First-principles data

Calculations on Ti4VBi2 (I4/mcm) with r2SCAN yield a bulk modulus of 71 GPa.
With r2SCAN, we obtain for α-ThSi2-type lanthanum digermanide a bulk modulus of 70 GPa.
Calculations on Al2CTe (I-42d) with HSE06 yield a theoretical least direct gap of 1.40 eV.
With G0W0 from r2SCAN, we obtain for zinc-blende calcium sulfide a least direct gap by G0W0 from r2SCAN of 5.56 eV and an excess of the least direct gap over the band gap by G0W0 from r2SCAN of 0.08 eV. Experiment gives CaS (NaCl structure, Fm-3m) a smallest direct gap of 5.34 eV (2 K, at X).
With r2SCAN+rVV10, we obtain for a (110)-oriented HgCd2Te2Se surface (Cmc2_1) a surface energy of 0.29 J/m2.
Calculations on FeCo5Ga2 (I4/mmm) with r2SCAN yield a formation energy of -0.13 eV/atom.
Calculations on Y2CoRu3 (R-3m) with r2SCAN yield a density of 8.72 g/cm³, an energy above competing phases of 12 meV/atom, a cohesive energy of 5.57 eV/atom and a states at Fermi level of 0.66 per eV per atom.
Calculations on AuInSe2 (I-42m) with HSEsol yield a theoretical band gap of 2.45 eV.
With HSE06, we obtain for Ruddlesden-Popper Ba2ZrO4 a volume of 16.8 Å³/atom. Experiment gives it a volume of 17.16 Å³/atom (diffraction).
With r2SCAN+U, we obtain for honeycomb-ordered Na3Ni2SbO6 a shear modulus of 75 GPa and a Young's modulus of 187 GPa.
Calculations on Ba2MgTeO6 (Fm-3m) with AFQMC on cohesion (with the RPA's size correction) yield a cohesive energy by AFQMC of 5.01 eV per atom and a share of the cohesive energy that comes from correlation of 44 %.
With r2SCAN, we obtain for Ba3PbCl8 (I4/mmm) a formation energy of -2.55 eV/atom.
With r2SCAN, we obtain for AgGaSnSe4 (I-4) a shear modulus of 15 GPa and a Young's modulus of 40 GPa.
Calculations on a (20-1)-oriented hexafluoroethane surface (C2/m) with r2SCAN+D4 yield a surface energy of 0.07 J/m2.
With r2SCAN, we obtain for Al2SnO5 (Pnnm) a theoretical band gap of 3.24 eV.
With r2SCAN, we obtain for Cu2Hg3P10 (R3m) a volume of 19.4 Å³/atom.
Calculations on V3Co20B6 (Fm-3m) with r2SCAN yield a largest atomic moment of 1.48 μB, a magnetisation of 0.90 T and a size of the spin polarisation at Fermi level of 50 %.
Calculations on Ti5In2Sb (I4/mcm) with r2SCAN+rVV10 yield a density of 6.46 g/cm³, an energy above competing phases of 102 meV/atom, a cohesive energy of 4.36 eV/atom and a states at Fermi level of 0.56 per eV per atom.
With PET-MAD, on structures that it relaxed and DFT didn't, we obtain for a (010)-oriented β-molybdenum monoboride surface (Cmcm) (remark: on (010), next to B and Mo) a barrier to splitting adsorbed H2 by a learned potential, which relaxed the structures of 0.29 eV, a transition-state energy for splitting H2 by a learned potential, which relaxed the structures of -0.13 eV and an energy of H2's fragments side by side by a learned potential, which relaxed the structures of -0.17 eV.
With diffusion Monte Carlo on cohesion (with LDA's fixed nodes), we obtain for Sr(SH)I (P2_1/m) a cohesive energy by diffusion Monte Carlo of 3.47 eV per atom.
With HSE06 with spin-orbit coupling, we obtain for Tl2Ag2GeTe4 (P2/c) a narrowing of HSE06's band gap by spin-orbit coupling of 0.00 eV and a band gap by HSE06 without spin-orbit coupling of 0.00 eV.
Calculations on K3SiTe3 (C2/m) with the RPA on formation and cohesion (on r2SCAN's orbitals) yield a formation energy by the RPA of -0.98 eV per atom.
Calculations on CuAu-I ordered In0.5Ga0.5As (P-4m2) with r2SCAN+rVV10 yield a density of 5.50 g/cm³, an energy above competing phases of 23 meV/atom and a cohesive energy of 3.33 eV/atom.
Calculations on Rb2LiCl3 (Cmcm) with r2SCAN+rVV10 yield a formation energy of -2.23 eV/atom.